First-principles data

When monoclinic Au2HgGeS2Te2 (C2, no. 5) is calculated with DFT (PBEsol) (remark: without LO-TO splitting), the highest zone-center phonon frequency is 339 cm-1.

When tetragonal Ga2GeS (I-42d, no. 122) is calculated with DFT-LDA (remark: doubtful: it includes the strain energy of another functional's geometry), the formation energy is -0.34 eV/atom.

We ran vdW-DF-cx on trigonal RuCo3Ni2 (P3m1, no. 156) and found that its net magnetic moment is 0.95 μB/atom.

When rhombohedral InS (R-3m, no. 166) (-3% biaxial strain in the (0001) plane, other dimensions held) is calculated with PET-OMAD-S+D3(BJ) (machine-learned potential) (remark: without LO-TO splitting), the highest zone-center phonon frequency is 333 cm-1. Experiment gives unstrained InS (Pnnm) a highest zone-centre phonon of 317.6 cm⁻¹ (single crystal, 300 K, Raman scattering).